Pt2NiAl (Cmmm) by DFT (r2SCAN) → normalized volume derivative of the magnetic moment, (V/M)(dM/dV) 2.97, bulk modulus (K) 220 GPa
Fe8Co2Si (C2/m) by DFT (r2SCAN) → normalized volume derivative of the magnetic moment, (V/M)(dM/dV) 0.60, bulk modulus (K) 180 GPa
Ba4Zn3 (R-3m, rhombohedral) by DFT (r2SCAN) → normalized volume derivative of the magnetic moment, (V/M)(dM/dV) 2.02, bulk modulus (K) 17.6 GPa
Ti3FeRu2 (P4/mmm, tetragonal) by DFT (r2SCAN) → normalized volume derivative of the magnetic moment, (V/M)(dM/dV) 4.48, bulk modulus (K) 201 GPa
Ni3Cu (Pmm2, orthorhombic) by DFT (r2SCAN) → normalized volume derivative of the magnetic moment, (V/M)(dM/dV) 0.94, bulk modulus (K) 201 GPa
Y12Cu6Bi (Im-3, cubic) by DFT (r2SCAN) → normalized volume derivative of the magnetic moment, (V/M)(dM/dV) -4.46, bulk modulus (K) 54.8 GPa
YCoIr (Imma, orthorhombic) by DFT (r2SCAN) → normalized volume derivative of the magnetic moment, (V/M)(dM/dV) 1.22, bulk modulus (K) 156 GPa
Sc3In5 (Cmmm, orthorhombic) by DFT (r2SCAN) → normalized volume derivative of the magnetic moment, (V/M)(dM/dV) -0.52, bulk modulus (K) 68.9 GPa
La6Ga2Sn (Immm, orthorhombic) by DFT (r2SCAN) → normalized volume derivative of the magnetic moment, (V/M)(dM/dV) -6.85, bulk modulus (K) 36.9 GPa
Nb4VMo3 (Pmmm, orthorhombic) by DFT (r2SCAN) → normalized volume derivative of the magnetic moment, (V/M)(dM/dV) 4.54, bulk modulus (K) 195 GPa
MgMn2AlGe2 (P4mm, tetragonal) by DFT (r2SCAN) → normalized volume derivative of the magnetic moment, (V/M)(dM/dV) 0.78, bulk modulus (K) 71.2 GPa
ScZrCo (Cm, monoclinic) by DFT (r2SCAN) → normalized volume derivative of the magnetic moment, (V/M)(dM/dV) 2.34, bulk modulus (K) 87.7 GPa
Ba4AlSi3 (Pmm2, orthorhombic) by DFT (r2SCAN) → normalized volume derivative of the magnetic moment, (V/M)(dM/dV) -1.07, bulk modulus (K) 30.7 GPa
TiCoIrPt (Pmmm) by DFT (r2SCAN) → normalized volume derivative of the magnetic moment, (V/M)(dM/dV) 1.40, bulk modulus (K) 241 GPa
Ca2FeO4 (Cmce, orthorhombic) by r2SCAN+U → normalized volume derivative of the magnetic moment, (V/M)(dM/dV) 0.23, bulk modulus (K) 139 GPa
Ti3Se4 (P63/m) by DFT (r2SCAN) → normalized volume derivative of the magnetic moment, (V/M)(dM/dV) 3.57, bulk modulus (K) 58.0 GPa
Pr21Fe8C12Bi7 (Fm-3m, cubic) by DFT (r2SCAN) (remark: 4f moments left out) → normalized volume derivative of the magnetic moment, (V/M)(dM/dV) 1.58, bulk modulus (K) 66.9 GPa
double perovskite Ba2NiOsO6 by r2SCAN+U → normalized volume derivative of the magnetic moment, (V/M)(dM/dV) 0.01, bulk modulus (K) 145 GPa
Pd4Cu (I4/mmm, tetragonal) by DFT (r2SCAN) → normalized volume derivative of the magnetic moment, (V/M)(dM/dV) 2.02, bulk modulus (K) 179 GPa
Ni6CuAl (P4/mmm) by DFT (r2SCAN) → normalized volume derivative of the magnetic moment, (V/M)(dM/dV) 1.06, bulk modulus (K) 203 GPa
YMgNiZn (F-43m, cubic) by DFT (r2SCAN) → normalized volume derivative of the magnetic moment, (V/M)(dM/dV) 5.48, bulk modulus (K) 75.4 GPa
CaLa4Zn5 (P4/mmm, tetragonal) by DFT (r2SCAN) → normalized volume derivative of the magnetic moment, (V/M)(dM/dV) 2.82, bulk modulus (K) 45.2 GPa
FePd3 (Pmmn, orthorhombic) by DFT (r2SCAN) → normalized volume derivative of the magnetic moment, (V/M)(dM/dV) 0.14, bulk modulus (K) 184 GPa [measured: FePd3 (atomically ordered cubic (Cu3Au type), Pm-3m): bulk modulus 183 GPa (high-pressure powder neutron diffraction)]
WFePt2 (P4/mmm, tetragonal) by DFT (r2SCAN) → normalized volume derivative of the magnetic moment, (V/M)(dM/dV) 0.37, bulk modulus (K) 252 GPa